DFT results

compound; symmetry; case; method; remark; result; expt.
ZrNb4; R-3m; -; DFT-HSE06; -; formation energy per atom 0.08 eV/atom; -
CsScSSe; R3m; -; DFT-PBEsol; -; bulk modulus B_0 46 GPa; -
BaAgBiTe3; P21/m; -; mTASK; -; CBM effective mass 0.29 m_e; -
AgScS2; I-42d; -; DFT-HSE06; -; Γ-point frequency of the computational cell's topmost phonon branch 351.8 cm⁻¹; -
HfPtO4; I41md; -; HSEsol; -; "stiffness matrix element C13 218.8 GPa; stiffness matrix element C33 449.4 GPa; stiffness matrix element C44 102.0 GPa; Poisson's ratio (Voigt–Reuss–Hill average) 0.338; polycrystalline longitudinal sound velocity 6.062 km s⁻¹; isotropic aggregate V_S 2.998 km s⁻¹"; -
NH4Br; Imm2; -; DFT-r2SCAN; doubtful: two programs disagree under PBEsol; softest optical mode frequency at q = 0 (negative if unstable) -110.2 cm⁻¹; -
Ba2HfMnO6; Fm-3m; -; DFT-PBEsol; not the ground state; magnetization M 0.30 μB per atom; -
Ge6SSeTe4; P3m1; -3% biaxial strain parallel to (0001); LC-ωPBE; doubtful: the k-points may have missed a band edge, or a crossing of bands; computed minimum direct band gap 4.340 eV; -
Mg4NbS3O2; Cm; -; DFT-HSE06; -; V/N 14.4 Å³/atom; -
Ag2ZnSiS4; Pmn21; -; r²SCAN+D4; -; "mean electronic dielectric constant ε_∞ 5.815; n_∞ (orientational average) 2.412"; -
GaAlSe3; R32; -; DFT-PBEsol; without LO-TO splitting; highest phonon wavenumber at q = 0 (without LO–TO splitting) 308 cm⁻¹; -
CaMg5Se6; C2/m; -1% biaxial strain in the (100) plane; DFT-r2SCAN; -; V/N 21.1 Å³/atom; -
Mn3ZnC; Pm-3m; -2.4% biaxial strain parallel to (110); MACE-MPA-0 (machine-learned potential); without LO-TO splitting; highest phonon wavenumber at q = 0 (without LO–TO splitting) 624 cm⁻¹; -
α-NbPd3; -; -; DFT-r2SCAN; -; V/N 15.3 Å³/atom; volume = 14.90 Å³/atom (diffraction)
YPd2Al; R-3m; -; PET-MAD-S 1.6 (machine-learned potential); -; "Hill-averaged shear modulus G_H 38.20 GPa; isotropic Young's modulus in the Voigt–Reuss–Hill (VRH) scheme 101.3 GPa; stiffness matrix element C11 173.0 GPa; stiffness matrix element C12 89.29 GPa; stiffness matrix element C13 65.96 GPa; stiffness matrix element C33 114.8 GPa"; -
M'-type GdTaO4; -; -2% biaxial strain parallel to (001); DFT-PBEsol; -; magnetization M 1.17 μB per atom; unstrained GdTaO4 (C2/c): saturation moment per atom = 1.147 μB (powder, saturating magnetisation at 2 K and 9 T)